DFT (PBEsol) gives tetragonal WO₃ (P4/ncc, no. 130) (-1.5% strain applied along the [110] axis) a unit-cell parameter a of 5.209 Å, a unit cell dimension c of 7.857 Å, a theoretical density of 7.223 g/cm³, a ⟨d_NN⟩ of 1.834 Å, a d_min(O–first shell) of 1.769 Å and a maximum first-shell bond length around oxygen of 1.904 Å. As measured, unstrained WO3 (P4/ncc) has a = 5.288, c = 7.863 Å (diffraction). As measured, unstrained WO3 (monoclinic, P21/c) has a density of 7.2 g/cm³.
AM05 predicts that Hf4Zr2CS5 (Cm) (remark: doubtful: it includes the strain energy of another functional's geometry) has a formation energy of -1.33 eV atom⁻¹.
r2SCAN meta-GGA gives Zn₃Cd₂S₄Se (R3m, no. 160) a hole effective mass (harmonic mean over directions) of 0.370 m₀.
DFT (PBEsol) gives Ge4SeS3 (Pm-3m) (remark: doubtful) a ⟨d_NN⟩ of 2.699 Å.
BLYP gives a nanosheet of BiTeI (biaxially strained in plane by +1%) a lowest Γ-point phonon frequency excluding acoustic modes (imaginary reported as negative) of 54.64 cm^-1.
DFT-LDA gives ordered Sn₀.₅Ge₀.₅Te (C2, no. 5) (remark: doubtful: it includes the strain energy of another functional's geometry) a formation energy of -0.17 eV atom⁻¹.
SevenNet-0 (machine-learned potential) predicts that TaMnPtAl (F-43m) has a cell volume per atom of 14.7 Å³ per atom.
WC gives ZnGe₄S₅ (I4/mmm, no. 139) (at a pressure of 4 GPa) a cell volume per atom of 18.0 Å³ per atom.
B3LYP gives NbBiLi₂O₆ (Amm2, no. 38) (+1.5% strain applied along the [010] axis) a calculated lowest direct bandgap of 2.200 eV.
GFN1-xTB (tight binding) gives ordered Ge₀.₅Si₂.₅N₄ (Pm, no. 6) (+0.8% strain applied along the [100] axis) a cell volume per atom of 11.6 Å³ per atom.
AM05 predicts that CrTi₂N₃ (P3̄m1, no. 164) has a magnetic moment of 0.32 μ_B/atom.
DFT (PBE) gives WHfC₂ (R3̄m, no. 166) a mean density of states in a window of roughly ±0.2 eV centred on E_F of 0.280 states/eV per atom and a mean carrier speed at the Fermi energy of 6.108 10⁵ m/s.